DFT results

Q: What does DFT (r2SCAN) give for Ti<sub>2</sub>Pt<sub>2</sub>GeSi (Pmn2<sub>1</sub>) (-1% uniaxial strain along [010]) (remark: doubtful: the average over energy may be far from the value at the Fermi level itself, and can even change the other way)?
A: The N(E) within ~0.4 eV of E<sub>F</sub> is 0.392 states/eV per atom.

Task: estimate the DFT (LDA) result for Li<sub>6</sub>O<sub>2</sub>ClBr (P4/mmm) (+2% biaxial strain in the (001) plane) (remark: without LO-TO splitting).
Answer: highest Γ-point phonon frequency 631 1/cm

Q: What does RPBE give for Ga2AlInN3P (Pm) (-3% equibiaxial strain in (001))?
A: The mean atomic volume is 14.4 Å3/atom.

Q: What does SevenNet-l3i5 (machine-learned potential) give for the lithium scandium vanadium sulfide LiScVS<sub>4</sub> (P2/m)?
A: The minimum optical phonon frequency ω<sub>min</sub> at the Γ point (imaginary modes negative) is -51.86 1/cm.

Task: estimate the DFT-PBE result for the lithium vanadium arsenide Li<sub>7</sub>VAs<sub>4</sub> (C2/c).
Answer: ΔE<sub>f</sub> -0.66 eV/atom

Task: estimate the optB88-vdW result for 2H-WS2 (P63/mmc).
Answer: hole conductivity effective mass (directional harmonic mean) 0.689 m_0, isotropic shear modulus μ (Hill approximation) 39.85 GPa, VRH-averaged elastic modulus E 98.01 GPa, C<sub>11</sub> 239.8 GPa and C<sub>12</sub> 57.08 GPa
As measured, WS2 (P63/mmc) has a Young's modulus of 302.4 GPa (monolayer). As measured, WS2 (single layer, P63/mmc) has a hole mass of 0.4 m_e (monolayer, film, 110 K, ARPES).

Q: What does DFT (LDA) give for germanium nitride (P31c) (+0.5% biaxial strain in the (0001) plane) (remark: without LO-TO splitting)?
A: The highest Γ-point phonon frequency is 891 1/cm.
In the lab, unstrained Ge3N4 (Fd-3m) shows a highest zone-centre phonon of 854 cm⁻¹ (polycrystal, Raman).

Task: estimate the DFT (LDA) result for iron selenide (F-43m) (remark: not the ground state; doubtful: it includes the strain energy of another functional's geometry).
Answer: structural energy difference relative to the P63/mmc form 136.3 meV atom⁻¹

Q: What does AM05 give for Ni (I4/mmm) (at 4 GPa)?
A: The net magnetic moment μ is 0.58 μB per atom.
In experiments on Ni (fcc, Fm-3m) at ambient pressure, the saturation moment per atom is 0.604 μB (0 K).

Q: What does PBE+D3(BJ) give for Zr2TiSnTe8 (P2/m)?
A: The N(E) within ~0.4 eV of E<sub>F</sub> is 0.432 states/eV per atom.

Q: What does DFT-PBEsol give for PdNiGeSi (P4mm) (-1.6% biaxial strain in the (100) plane)?
A: The N(E) within ~0.2 eV of E<sub>F</sub> is 0.287 states/eV per atom, the strain energy E<sub>s</sub> is 2.926 meV atom⁻¹ and the average in-plane stress (σ<sub>xx</sub> + σ<sub>yy</sub>)/2 (tensile > 0) is -2.751 GPa.

Q: What does DFT-PBE give for CoSbO<sub>4</sub> (I-4m2) (+1.6% biaxial strain in the (100) plane) (remark: doubtful)?
A: The net magnetic moment μ is 0.17 μB per atom.

Task: estimate the WC result for the zirconium niobium tin telluride Zr<sub>2</sub>NbSnTe<sub>8</sub> (P2/m).
Answer: mean atomic volume 29.6 Å3/atom

Q: What does PBE+U give for the magnesium iron niobium oxide Mg<sub>2</sub>FeNb<sub>2</sub>O<sub>8</sub> (C2/c)?
A: The a is 19.31 Å, the unit-cell parameter b is 6.045 Å, the cell length c is 5.201 Å and the angle β between the conventional lattice vectors a and c is 91.10 deg.

Q: What does DFT-PBEsol give for cubic diamond (carbon) (-2% biaxial strain in the (001) plane)?
A: The mean atomic volume is 5.4 Å3/atom.
Experimentally, unstrained C (Fd-3m) has a volume of 5.67 Å³/atom (323 K, diffraction).

Task: estimate the DFT-PBEsol result for the lead tin oxide Pb<sub>3</sub>SnO (Pm-3m) (on the lattice of Ca3SnO).
Answer: incompressibility 109 GPa